DFT results

Crystal & Space group & lab value & Method & Calculated band gap [eV] \\
\hline
beta-HgS & F-43m & HgS (F-43m): optical gap = 0.54 eV (film, absorption edge from transmission and reflection) & TM & 0.00 \\